We ran optB88-vdW on copper(I) dicyanamide (CuC2N3) (Cmcm, No. 63) (remark: without LO-TO splitting) and found that its ω_max(Γ) is 2307 1/cm. When it is measured, the highest zone-centre phonon is 2294 cm⁻¹ (powder, Raman and infrared spectroscopy).
We ran r²SCAN on La3YBi4 (Cmmm) (remark: without LO-TO splitting) and found that its ω_max(Γ) is 147 1/cm.
We ran PET-OMat-S+D3(BJ) (machine-learned potential) on PbCd2S2Te (Imm2, No. 44) (at the lattice parameters of Cd2HgS2Te) (remark: without LO-TO splitting) and found that its ω_max(Γ) is 313 1/cm.
We ran GGA-PBEsol on Ba2Zn2SiPb (P-6m2) (remark: without LO-TO splitting) and found that its ω_max(Γ) is 218 1/cm.
When AlB2-type TaB2 (P6/mmm) is calculated with HSEsol (remark: without LO-TO splitting), the ω_max(Γ) is 811 1/cm.
We ran EAM (force field) on Pd3W (I4/mmm, No. 139) (remark: without LO-TO splitting) and found that its ω_max(Γ) is 195 1/cm.
We ran vdW-DF-C09 on LaH2I (R-3m, No. 166) (under +4.5% shear between [11-20] and [1-100]) (remark: without LO-TO splitting) and found that its ω_max(Γ) is 1103 1/cm.
When Sr2CaGaN3 (P4/mmm) is calculated with SOGGA (remark: without LO-TO splitting), the ω_max(Γ) is 806 1/cm.
We ran GGA-PBEsol on ZnRuZrSc (F-43m, No. 216) (remark: without LO-TO splitting) and found that its ω_max(Γ) is 236 1/cm.
We ran PET-OMAD-S (machine-learned potential) on monoclinic aluminum niobate (remark: without LO-TO splitting) and found that its ω_max(Γ) is 913 1/cm.
We ran r²SCAN on RhBa2 (P-3m1, No. 164) (remark: without LO-TO splitting) and found that its ω_max(Γ) is 102 1/cm.
When SnAuBa (P63/mmc, No. 194) (biaxially strained by +1.5% in the (11-20) plane) is calculated with GGA-PBEsol (remark: without LO-TO splitting), the ω_max(Γ) is 155 1/cm.
When ZnZrMg (P4/nmm, No. 129) (biaxially strained by +1.2% in the (001) plane) is calculated with GGA-PBEsol (remark: without LO-TO splitting), the ω_max(Γ) is 237 1/cm.
We ran PET-OMat-S (machine-learned potential) on CuNiTe (F-43m, No. 216) (-3% biaxial strain in (001), no Poisson relaxation) (remark: without LO-TO splitting) and found that its ω_max(Γ) is 240 1/cm.
We ran PET-OMat-S (machine-learned potential) on CuCo3NbTa (R3m, No. 160) (biaxially strained by -1.5% in the (0001) plane) (remark: without LO-TO splitting) and found that its ω_max(Γ) is 387 1/cm.
When Ga2SiTe (I-42d, No. 122) (uniaxial [001] strain of -1%) is calculated with GGA-PBEsol (remark: without LO-TO splitting), the ω_max(Γ) is 401 1/cm.
When ZnHg4SSe4 (Imm2) is calculated with Stillinger-Weber (force field) (remark: without LO-TO splitting), the ω_max(Γ) is 405 1/cm.
When GeSn6C (P3m1, No. 156) (biaxially strained by +2.4% in the (0001) plane) is calculated with PET-MAD-S 1.6 (machine-learned potential) (remark: without LO-TO splitting), the ω_max(Γ) is 541 1/cm.
We ran r²SCAN on NiFeP (P4/nmm, No. 129) (remark: without LO-TO splitting) and found that its ω_max(Γ) is 453 1/cm.
We ran r²SCAN on ordered In0.25Ga0.25Al0.5P (Cm, No. 8) (biaxially strained by -4.5% in the (001) plane) (remark: without LO-TO splitting) and found that its ω_max(Γ) is 479 1/cm.
We ran r²SCAN on BiAg3S4 (I-42m, No. 121) (remark: without LO-TO splitting) and found that its ω_max(Γ) is 260 1/cm.
We ran HSE on Mn2P (I4/mcm) (+2.4% shear strain between [001] and [110]) (remark: without LO-TO splitting) and found that its ω_max(Γ) is 519 1/cm.
When AgNa3Br3I (Cm, No. 8) is calculated with GGA-PBEsol (remark: without LO-TO splitting), the ω_max(Γ) is 173 1/cm.
We ran HSE on ZnBaGe (P63/mmc, No. 194) (at the lattice parameters of CaZnGe) (remark: without LO-TO splitting) and found that its ω_max(Γ) is 249 1/cm.